| formula | symmetry | functional | volume [Å^3/atom] | expt. |
|---|---|---|---|---|
| NaBS₂ | Pmc2₁ | PBE | 22.2 | NaBS2 (R-3c): volume = 20.65 Å³/atom (diffraction) |